First-principles data

At the r2SCAN meta-GGA level, cubic barium (Im-3m) shows a K0 of 8 GPa. In experiments on Ba (Im-3m), the bulk modulus is 9.3 GPa (quoted experiment).
According to MS2, fcc palladium has a magnetization M of 0.47 Bohr magnetons per atom.
At the PBE0 level, ZB gallium arsenide shows a V/N of 22.9 Å^3/atom. When it is measured, the volume is 22.59 Å³/atom (diffraction).
According to optB86b-vdW, cubic praseodymium dihydride has a formation energy from the elements of -0.66 eV atom⁻¹. When it is measured, the formation enthalpy is -200 kJ/mol, or -0.691 eV/atom (single crystal, 298 K).
According to HSE06 hybrid DFT, monoclinic AlO8Te2V (P21/c) has a cell parameter a of 8.248 Å, a length of lattice vector b of 4.839 Å, a lattice parameter c of 17.660 Å and a lattice angle β of 112.32 degrees. As measured, it has a = 7.935 Å (298 K, X-ray diffraction, on the paper's own axes).
At the r2SCAN meta-GGA level, hcp cobalt (P63/mmc) shows an energy required to separate the solid into free neutral atoms of 4.67 eV atom⁻¹. When it is measured, the cohesive energy is 105 kcal/mol (298 K).
At the LAK level, orthorhombic Cs2HgSe8Sn3 (P212121) shows a cell parameter a of 8.166 Å, a length of lattice vector b of 13.114 Å and a lattice parameter c of 19.046 Å. When it is measured, a = 7.92, b = 12.666, c = 18.538 Å (293 K, diffraction, on the paper's own axes).
According to DFT (PBE), monoclinic B3Cd4GdO10 (Cm) has a magnetization M of 0.39 Bohr magnetons per atom.
At the PBE0 level, rock-salt thulium monotelluride (Fm-3m) (4f states included as valence states) shows a spin contribution to the Tm magnetic moment of 1.02 μB.
At the MS2 level, orthorhombic bismuth zinc oxyborate (Pba2) shows an effective isotropic shear modulus μ of 47.6 GPa, an E_iso of 124 GPa, a Poisson's ratio (polycrystalline average) of 0.304, an elastic stiffness coefficient c11 of 177 GPa, an elastic stiffness coefficient c12 of 69.8 GPa and an elastic stiffness coefficient c13 of 73.1 GPa.
At the DFT (PBE) level, cubic GaPd2Zr (Fm-3m) shows a cell parameter a of 6.460 Å. In experiments on it, a = 6.375 Å (polycrystal, powder XRD).
According to r2SCAN+D4, YAG (YAG) has an elastic stiffness coefficient c33 of 341 GPa, an elastic stiffness coefficient c44 of 116 GPa and an elastic stiffness coefficient c66 of 116 GPa. Experimentally, it has a C44 of 114 GPa (garnet, single crystal).
At the QSGW level, triclinic In2O16Rb2Te6 (P-1) (based on the r2SCAN crystal structure) shows a calculated Eg of 6.27 eV.
According to DFT-LDA, SmAlO3 (Pnma) has a V/N of 10.1 Å^3/atom. Measurements on it find a volume of 10.46 Å³/atom (diffraction).
At the revPBE+D3 level, bcc molybdenum shows a cell parameter a of 3.114 Å. When Mo (Im-3m) is measured, a = 3.148 Å (bcc, 338 K, high purity).
According to r2SCAN0, orthorhombic BaIn2La2S7 (Pbam) has a formation energy from the elements of -1.95 eV atom⁻¹.
At the optB86b-vdW level, beta-lithium gallate shows a K0 of 91 GPa.
At the HSE06 hybrid DFT level, hexagonal lutetium (P63/mmc) shows an elastic stiffness coefficient c33 of 113 GPa, an elastic stiffness coefficient c44 of 37.4 GPa and an elastic stiffness coefficient c66 of 32.7 GPa. Measurements on it find a C33 of 82.47 GPa (hcp, single crystal, 147.4 K), a C44 of 26.79 GPa (hcp, single crystal, 300 K) and a C66 of 27.1 GPa (hcp, single crystal, 300.1 K).
At the r2SCAN with independent particles and G0W0's gap, at long wavelengths level, KF (Fm-3m) (on the r2SCAN structure) shows an index of refraction of 1.35 and a birefringence magnitude of 0.000. Experimentally, KF (Fm-3m) has a refractive index of 1.361 (at 589 nm, 298 K).
At the revPBE+D3 level, orthorhombic RbSb (P212121) shows a formation energy from the elements of -0.36 eV atom⁻¹. As measured, it has a formation enthalpy of -100 kJ/mol (298.15 K, National Bureau of Standards selected value).
According to B3LYP, InBr (Cmcm) (remark: it relaxed far from the starting structure) has a formation energy from the elements of -0.91 eV atom⁻¹. Measurements on it find a formation enthalpy of -175.3 kJ/mol (298.15 K).
At the evGW0 level, orthorhombic tantalum(V) nitride (Cmcm) (based on the r2SCAN crystal structure) shows a calculated Eg of 2.25 eV.
At the DFT-LDA level, gamma-titanium aluminide (P4/mmm) shows a V/N of 15.3 Å^3/atom.
According to DFT (PBEsol), tolbachite (copper(II) chloride) (C2/m) (remark: in its own antiferromagnetic order) has a magnetization M of 0.00 Bohr magnetons per atom.